DFT results

Fe3Na2O6 in C2/m; r2SCAN+U+rVV10 (remark: the magnetic order is undecided); net moment 0.4 μB per atom
V3Ba6SbO16 in R3m; r²SCAN; density 5.31 g/cm³; energy above competing phases 22 meV/atom; cohesive energy 5.79 eV/atom
inverse spinel manganese gallium oxide in P4_122; r2SCAN+U; largest atomic moment 4.17 μB; magnetisation 0.00 T; lead of parallel spins over the best other order -46 meV per magnetic atom [measured: MnGa2O4 (spinel, Fd-3m): ordered moment = 3.6 μB (for Mn, Mn2+ on tetrahedral A sites, neutron diffraction)]
CdN2H6F2 in C2/m; HSE06; calculated least direct gap 5.57 eV
GaIn13MnMgLiAs16 (1-10) in P1; r2SCAN+rVV10; surface energy 0.7 J/m²
WAcO4 in Cmcm; r²SCAN; energy of formation -3.0 eV per atom
Ti2AgGa2Al3 in Pmmm; r²SCAN; net moment 0.0 μB per atom
SnPt5CoSc (112) in P4/mmm; r²SCAN (remark: on (112), O next to Sc, H to Pt and Sc); barrier to splitting adsorbed H2O in r2SCAN 0.50 eV; transition-state energy for splitting H2O in r2SCAN -0.55 eV
Ru2SrP2 in I4/mmm; r²SCAN; energy of formation -1.0 eV per atom
Cd4Ca7Sb4Te5 (01-15) in P-3m1; r2SCAN+rVV10; surface energy 0.5 J/m²
yttrium oxytungstate (Y2WO6) in P2/c; r²SCAN; volume 12 Å³ per atom [measured: Y2WO6 (P212121): volume = 12.98 Å³/atom (diffraction)]
CuYCaAs2 in P6_3mc; r²SCAN; volume 22 Å³ per atom
HfTa2MoRe4 in I4/mmm; r²SCAN; bulk modulus 283 GPa
Ca2SrF6 in I4/mmm; r²SCAN; density 3.64 g/cm³; energy above competing phases 14 meV/atom; cohesive energy 5.46 eV/atom
AuIn2 in Fm-3m, interstitial H; MS2 (remark: in a cell of 12 atoms); binding energy of one added H atom -0.99 eV; volume that one added H atom takes up 6.8 Å³
BeZn3Te4 in P-43m; the study of doping limits (r2SCAN+rVV10, against HSE06's band edges); n-type doping limit below the conduction-band bottom 1.06 eV; p-type doping limit above the valence-band top -0.69 eV; lower doping limit -0.69 eV
NbTaN2 in P-6; r²SCAN; shear modulus 189 GPa; Young's modulus 473 GPa
Y5Lu2N6F2 in R-3m, face: (1 0 13); r2SCAN+rVV10; mean surface energy of the equilibrium shape 0.67 J/m²; share of the equilibrium shape on its main form of face 67 %; flatness of the equilibrium shape 4.5; elongation of the equilibrium shape 1; sphericity of the equilibrium shape 0.61; formation energy of a 5 nm particle -2.337 eV per atom
Ge2MoN4 in R3m; r²SCAN; volume 12 Å³ per atom
Zn2MgCl6 in P-31m; r2SCAN+rVV10; bulk modulus 26 GPa
IrN3F2 in Fdd2; HSE06; calculated least direct gap 2.67 eV
Rb2NiAl4Si2 in I4/mmm; r2SCAN+rVV10; net moment 0.0 μB per atom
FeMnSi2Te2 in C2/m; r²SCAN; largest atomic moment 4.24 μB; magnetisation 0.50 T; size of the spin polarisation at Fermi level 50 %; lead of parallel spins over the best other order 4 meV per magnetic atom
Zn3AsTe2 in P63mc; r2SCAN+rVV10; volume 26 Å³ per atom